First-principles data

Task: estimate the SevenNet-0 (machine-learned potential) result for Cu2ZnSnO4 in P-3m1, No. 164.
Answer: volume 13.7 Å3/atom

Task: estimate the PBE result for Ga (elemental gallium) in Im-3m, No. 229.
Answer: volume 19.2 Å3/atom
In experiments on Ga (Cmcm), the volume is 18.68 Å³/atom (257 K, diffraction).

Q: What does MACE-MPA-0 (machine-learned potential) give for VNiSi in F-43m, No. 216 ((111) in-plane biaxial strain of +4.5%)?
A: The volume is 14.5 Å3/atom.

Q: What does LDA give for LaB4 (lanthanum tetraboride) in P4/mbm, No. 127?
A: The volume is 10.8 Å3/atom.
In the lab, it shows a volume of 11.21 Å³/atom (diffraction).